- h-BN (space group P63/mmc): rev-vdW-DF2 theoretical minimum direct band gap 4.628 eV [experimental value: BN (hexagonal (h-BN), P63/mmc): smallest direct gap = 6.4 eV (film, 300 K, photocurrent spectroscopy)]
- Au3GeBi2 (space group I4/mmm, #139): HSE12s density of electronic states g(E) within roughly 0.2 eV on either side of the Fermi level 0.386 states/eV per atom
- TlRb2CsCl6 (space group R3, #146): HISS volume per atom 37.2 Å³ per atom
- Cu2HgPbS4 (space group I-42m), at 1 GPa: DFT-r2SCAN (remark: without LO-TO splitting) ω_max(Γ) 303 1/cm